Calculated properties

Calculations on hexagonal Ba₃SrTa₂O₉ [P6₃/m] ((0001)-plane biaxial strain: +2.4%) with TM yield a calculated smallest direct gap of 4.081 eV.
Calculations on monoclinic ordered Ta₁.₅Nb₀.₅O₅ [Cm] ((001)-plane biaxial strain: +1.6%) with evGW@r2SCAN yield a calculated smallest direct gap of 3.623 eV.
Calculations on rhombohedral Ru₂Ge₃ [R3̄c] with BLYP (remark: doubtful: the gap is so narrow that the bands may be crossed or inverted) yield a calculated smallest direct gap of 0.256 eV. When Ru2Ge3 (tetragonal high-temperature phase, P-4c2) is measured, the band gap is 0.34 eV (high-temperature phase, gap derived from resistivity, resistivity vs temperature).
Calculations on triclinic C₁₀H₁₁NTe [P1̄] (1 GPa) with optB88-vdW yield a calculated smallest direct gap of 2.733 eV.
With vdW-DF-C09, we obtain for tetragonal ZrSnSe₂S₂ [P4̄] ((110)-plane biaxial strain: +1.6%) a calculated smallest direct gap of 0.623 eV.
With PBEsol, we obtain for tetragonal CdHgSi₂P₄ [I4̄] (constrained to the MgHgSi₂P₄ lattice) a calculated smallest direct gap of 1.167 eV.
With PBEsol, we obtain for tetragonal Pb₄CdS₃Se₂ [I4/mmm] (uniaxially strained by +2.4% along [001]) (remark: doubtful: the gap is so narrow that the bands may be crossed or inverted) a calculated smallest direct gap of 0.396 eV.
Calculations on trigonal PbHg₃SSe₃ [P3m1] ((0001) biaxial strain, ε∥ = -4.5%, ε⊥ = 0) with HSE06 yield a calculated smallest direct gap of 0.800 eV, an E_strain of 43.01 meV/atom and a direction-averaged in-plane stress σip (positive for tension) of -5.357 GPa.
With DD-r2SCANH, we obtain for cubic Sc₂Ti₂O₇ [Fd3̄m] (4 GPa) a calculated smallest direct gap of 4.242 eV.
Calculations on hexagonal SiO₂ [P6₃22] with HSE06 yield a calculated smallest direct gap of 7.351 eV and a median energy of optical excitations of 15.89 eV. Experiment gives SiO2 (P42/mnm) an optical gap of 8.75 eV (single crystal, 290 K, optical absorption threshold).
With r2SCANh, we obtain for tetragonal LiZn₂SbSe₄ [I4̄2m] a calculated smallest direct gap of 1.955 eV.
With B3PW91, we obtain for triclinic PtS₂Cl₆ [P1̄] (1 GPa) a calculated smallest direct gap of 3.408 eV.